We ran r2SCANh on Y4Zr3O12 [P-1] and found that its theoretical energy band gap is 5.58 eV.

When the (100) facet of Pb2Cd2SnSe5 [R-3m] (10.7 Å thin film) is calculated with PET-OMAD-S (machine-learned potential), the surface energy is 0.54 J m-2.

When a two-dimensional (2D) nanosheet of ScSiSe3 is calculated with HISS, the IP is 7.16 eV.

When Cu6AsPS4Se4 [Amm2] is calculated with r2SCAN+rVV10, the density of states within about 0.4 eV of the Fermi energy is 0.174 states/eV per atom.

When NpRh3 (Pm-3m) is measured, the volume is 16.41 Å³/atom (diffraction). When NpRh3 [R-3m] is calculated with HSE06 hybrid DFT (remark: doubtful), the cell volume per atom is 16.3 Å3/atom.

When the (11-20) facet of Pb4CdSTe4 [R-3m] (6.6 Å thin film) is calculated with DFT (PBEsol), the surface energy is 0.44 J m-2.

When the (100) facet of In3Ga2Sn2 [C2/m] (10.2 Å thin film) is calculated with PBEsol+D3(BJ), the work function φ is 4.00 eV.

When Ba2Mg2AlGa [Imma] is calculated with DFT-LDA (remark: doubtful: it includes the strain energy of another functional's geometry), the formation energy from the elements is -0.22 eV per atom.

As measured, In2O3 (R-3c) has a volume of 12.61 Å³/atom (diffraction). When indium(III) oxide [R-3] is calculated with DFT (PBEsol), the cell volume per atom is 13.5 Å3/atom.

When the (001) facet of CaLaCuTe3 [P2_1/m] (9.6 Å thin film) is calculated with HSEsol, the theoretical lowest direct bandgap is 1.495 eV.

We ran DFT (PBEsol) on the (100) surface of RhCu [I41/amd] (11.1 Å film) and found that its work function φ is 5.12 eV.

When the (110) facet of Ta2Co2AlSb [I-42d] (6.1 Å thin film) is calculated with optPBE-vdW, the work function φ is 4.48 eV.